P substituting for O (site 1 of 3) in KLaTi2O6 [Amm2] (8.33% P) was studied in GGA-PBE (remark: doubtful: the moment doesn't fit the electron count, so bands are partly filled on this k-mesh), where its net spin magnetization integrated over the cell equals 0.890 μB and its largest local magnetic moment (spin contribution) equals 0.301 μB. The (1 0 0) surface of hafnium tin oxide (HfSnO₄) [Cmmm] (13.7-Å-thick slab) was studied in GGA-PBE, where its specific surface energy equals 0.88 J/m^2. β-cesium chloride(0 0 1) surface (6.9-Å-thick slab) was studied in HSE06@PBE, where its theoretical minimum vertical band gap equals 5.899 eV. Experiment gives bulk CsCl (CsCl type, Pm-3m) a band gap of 8.3 eV (mostly low-temperature values). Hg₂Zn₃S₄Se [R3m] was studied in r²SCAN, where its electron band mass equals 0.11 m0. Within HSE, rocksalt strontia(0 0 1) surface [Fm3̄m] (10.4-Å-thick slab) is found to have a theoretical minimum vertical band gap of 3.369 eV. In experiments on SrO (Fm-3m), the smallest direct gap is 5.79 eV (at X, at an unstated temperature, by optical measurements, on a single crystal). A neutral P vacancy in Ga2NP [R3m] (28-atom cell) was studied in optB88-vdW, where its N(E) within ~0.4 eV of E_F equals 0.099 states/eV per atom. Within GGA-PBEsol, zincblende boron nitride(1 1 0) surface (5.1-Å-thick slab) is found to have a theoretical minimum vertical band gap of 3.240 eV. Experimentally, BN (hexagonal (layered), P63/mmc) has a smallest direct gap of 6.42 eV (film, 300 K, photocurrent excitation spectroscopy). barium calcium zinc nitride (BaCa₃Zn₂N₄) [Amm2] was studied in MACE-MPA-0 (machine-learned potential), where its V/N equals 18.3 Å³/atom.